Computed values

r²SCAN gives ScIrO$_3$ (No. 161) a net magnetic moment of 0.0 μB/atom.
r²SCAN+rVV10 predicts that the InSnS$_2$(11$\bar{2}$0) surface (No. 166) has a surface energy of 0.2 J/m2.
r²SCAN+U predicts that the MnRh$_2$O$_4$(211) surface (No. 227) (remark: may be polar) has a surface energy of 1.8 J/m2.
PBEsol, with the gap widened to HSE06's predicts that wurtzite GaN (P63mc) (carriers: holes) has an electronic permittivity with the gap widened to HSE06's of 5.2 and a static permittivity with the gap widened to HSE06's of 9.8.
r²SCAN predicts that LaNiPO (No. 129) has a shear modulus of 50 GPa and a Young's modulus of 129 GPa.
a fit to the RPA's screening (on r²SCAN's bands) predicts that HfSnO$_4$ (No. 47) has an inverse range of the screening of 1.44 Å⁻¹.
Boltzmann transport with scattering in proportion to the density of states (r²SCAN's bands fitted to HSE06's, with spin-orbit coupling) predicts that ordered In$_{0.5}$Ga$_{0.5}$Te (No. 160) (temperature: 600, bands: hse06, doping: 19) has a Seebeck coefficient with 10¹⁹ electrons per cm³ at 600 K, with scattering in proportion to the density of states of -318 μV/K and a Seebeck coefficient with 10¹⁹ holes per cm³ at 600 K, with scattering in proportion to the density of states of 178 μV/K.
r²SCAN gives coesite (silicon(IV) oxide) (No. 15) a highest vibration at Γ, without the longitudinal shift of 1226 cm⁻¹, a share of the strongest infrared line between 770 and 1250 cm⁻¹ in the strength of all of 22 %, a strength of the strongest infrared line between 770 and 1250 cm⁻¹ of 569 km/mol per formula unit, a strength per volume of all the infrared lines between 770 and 1250 cm⁻¹ of 53.69 km/mol per Å³ and a strongest infrared line between 770 and 1250 cm⁻¹ of 1069 cm⁻¹. Experimentally, SiO2 (P42/mnm) has a highest zone-centre phonon of 966.2 cm⁻¹ (Raman).